First-principles data

Pb2CdSeTe2 [I4mm] by DFT (PBE) (remark: doubtful) → electronic DOS in a window of about ±0.2 eV centered on the Fermi energy 0.070 states/eV per atom
Sr2PdO3 [Immm], biaxial ε∥ = -1.5%, (100) plane by r2SCAN meta-GGA → calculated bandgap energy 0.61 eV
BC2N [P2221], biaxial ε∥ = -1.6%, (010) plane by PET-MAD-S 1.6 (machine-learned potential) → mean atomic volume 5.7 Å³/atom
Ba2SrTi3O9 [Cmmm], under biaxial strain of +1% in the (001) plane, other dimensions fixed by MACE-MPA-0 (machine-learned potential) → E_strained − E_unstrained 3.143 meV atom⁻¹, avg. in-plane stress (+ = tension) 3.819 GPa
AgCuTa2O6 [R32] by DFT (PBEsol) → calculated bandgap energy 0.77 eV
ordered MnS0.8Se0.2 [Cm] by MACE-MPA-0 (machine-learned potential) → E_f -0.50 eV/atom
Cd2As2O7 [Fd-3m] by DFT (PBEsol) → E_f -1.25 eV/atom
PbTi2SnO6 [P4/mmm] by HSE06 hybrid DFT → calculated bandgap energy 2.26 eV
ScTaC2 [R-3m] by r2SCAN meta-GGA → electronic DOS in a window of about ±0.2 eV centered on the Fermi energy 0.125 states/eV per atom
Li2BiAsF12 [P-1], under biaxial strain of +1.6% in the (001) plane, other dimensions fixed by B3LYP → calculated minimum direct band gap 4.959 eV
ordered CsZnCl1.5Br1.5 [P-6m2], biaxial ε∥ = +1.2%, (10-10) plane by DFT (PBE) → calculated bandgap energy 3.44 eV
FeNi2 [Fmmm] by DFT (PBE) → electronic DOS in a window of about ±0.4 eV centered on the Fermi energy 1.002 states/eV per atom, spin polarization around the Fermi energy -51.55 %, largest on-site spin moment 2.655 μB
ordered Mg0.375Zn0.625O [P3m1] by DFT (PBE) → electron effective mass m* 0.23 m₀
KAlGeO4 [P31c], at the lattice parameters of KAlSiO4 by rSCAN (remark: doubtful) → hole effective mass (harmonic mean over directions) 2.224 m₀
GeSi2N4 [Pm] by GFN1-xTB (tight binding) → electron effective mass m* 0.89 m₀
hcp Rh [P63/mmc], at 1.5 gigapascals by r2SCAN meta-GGA → electronic DOS in a window of about ±0.2 eV centered on the Fermi energy 1.622 states/eV per atom, mean magnitude of the group velocity on the Fermi surface 3.920 10⁵ m/s
Nb3CN2 [Immm] by PET-OMat-S (machine-learned potential) (remark: without LO-TO splitting) → highest optical phonon frequency at Γ 705 cm-1
KTaO3 [Pm-3m], -2% biaxial strain in the (001) plane by DFT (PBEsol) (remark: without LO-TO splitting) → highest optical phonon frequency at Γ 604 cm-1; vs lab value: unstrained KTaO3 (Pm-3m): highest zone-centre phonon 543 cm⁻¹ (powder, 300 K, infrared reflectivity)
ordered Mg0.5Zn0.5O [Pmn21], -1.5% uniaxial deformation along [001] by DFT (PBE) → cell parameter a 3.317 angstrom, cell length b 5.698 angstrom, unit cell dimension c 5.162 angstrom, volumetric mass density 4.142 g/cm³, avg. NN distance rNN 1.989 angstrom, distance from zinc to the closest atom in its first coordination shell 1.997 angstrom
YSc2Al2N5 [R3m], at 3 gigapascals by DFT-LDA (remark: doubtful: the gap is so narrow that the bands may be inverted) → electron effective mass m* 0.30 m₀
Fe7IrMnNi5 [P4mm] by MACE-MPA-0 (machine-learned potential) → bulk modulus B0 180 GPa
2H-AgInO2 by DFT (PBEsol) → frequency of the lowest Γ-point optical mode (negative values denote imaginary frequencies) 28.89 cm-1
Ba3ZrTi2O9 [P4mm] by HSE06 hybrid DFT → calculated minimum direct band gap 3.396 eV
Ir2CoAl3 [C2/m], +2.4% uniaxial deformation along [010] by DFT (PBE) → largest on-site spin moment 0.251 μB